Calculated properties

HfNbCN (P2/m)
functional: SevenNet-l3i5 (machine-learned potential)
cell volume per atom: 12 Å^3/atom

ReTiSr2O6 (Fm-3m, no. 225)
functional: MACE-MPA-0 (machine-learned potential)
cell volume per atom: 13 Å^3/atom

BiInPd2 (Pmn2_1, no. 31)
functional: PBEsol
cell volume per atom: 19 Å^3/atom

B2 ScAg (Pm-3m)
functional: optB88-vdW
cell volume per atom: 20 Å^3/atom
observed: volume 19.86 Å³/atom (diffraction)

B2 CoTi, -1.5% axial strain in the [111] direction
functional: LDA
remark: doubtful
cell volume per atom: 12 Å^3/atom

hexagonal diamond Sn, P63/mmc before relaxation
functional: PBEsol
cell volume per atom: 35 Å^3/atom
observed: Sn (I41/amd): volume 27.05 Å³/atom (diffraction)

wurtzite GaP (P63mc), -1.5% biaxial strain in the (0001) plane
functional: PBE
cell volume per atom: 20 Å^3/atom
observed: unstrained GaP (F-43m): volume 20.24 Å³/atom (diffraction)

AlIn2AsSb2 (P3m1, no. 156), (0001) biaxial strain, ε = -1.6%
functional: MACE-MPA-0 (machine-learned potential)
cell volume per atom: 31 Å^3/atom

SnMgO2 (Pm, no. 6), at p = 5 GPa
functional: PBE+D3(BJ)
cell volume per atom: 14 Å^3/atom

ZnCd4MgS6 (P3m1, no. 156)
functional: PET-MAD-S 1.6 (machine-learned potential)
cell volume per atom: 24 Å^3/atom

FeLiCs4Br8 (P4/mmm, no. 123), (001) biaxial strain, ε = +4.5%
functional: PBEsol
cell volume per atom: 45 Å^3/atom

zinc-blende GaAs (F-43m)
functional: LDA
cell volume per atom: 23 Å^3/atom
observed: volume 22.59 Å³/atom (diffraction)

Cd3MgTe4 (P3m1, no. 156), +1% axial strain in the [11-20] direction
functional: MACE-MPA-0 (machine-learned potential)
cell volume per atom: 36 Å^3/atom

wurtzite SiGe (P6_3mc, no. 186)
functional: GFN1-xTB (tight binding)
cell volume per atom: 23 Å^3/atom

MoNbN2 (P-3m1, no. 164)
functional: SCAN
cell volume per atom: 10 Å^3/atom

Y3ScCu4 (Im-3m)
functional: PBE
cell volume per atom: 20 Å^3/atom